Calculated properties

compound & space group & case & functional & volume [Å³ per atom] & measured \\
\hline
wurtzite gallium arsenide & - & uniaxial strain ε = +3.6% along [0001] & MS2 & 23.5 & unstrained GaAs (F-43m): volume 22.59 Å³/atom (diffraction) \\
TiMo2Ni9 & R3m & +0.5% uniaxial strain along [0001] & DFT-PBEsol & 11.5 & - \\
NbMoRuCo & Pmmm & - & DFT-PBEsol & 14.0 & - \\
CaCo2O4 & Fd-3m & - & DFT-PBEsol & 10.5 & - \\
WMnO4 & Cmmm & - & SevenNet-0 (machine-learned potential) & 12.3 & WMnO4 (P2/c): volume 11.53 Å³/atom (diffraction) \\
K2TaNbO6 & P4/mmm & uniaxial strain ε = +2.4% along [001] & DFT-PBE & 13.3 & - \\
Fe2Pt3Ni3 & P4mm & - & EAM (force field) & 12.2 & - \\
CaCdMn2Bi4 & Pmm2 & - & DFT (r2SCAN) & 27.8 & - \\
Ti3AlN4 & R-3m & - & DFT-PBEsol & 9.1 & - \\
Ti2TaNbN4 & P2/m & under 12 GPa pressure & DFT-PBE & 9.8 & - \\
TiVO4 & I-4m2 & -3% biaxial strain in the (110) plane & MACE-MPA-0 (machine-learned potential) & 11.3 & - \\
Al4As3P & P-43m & - & DFT-PBE & 22.8 & - \\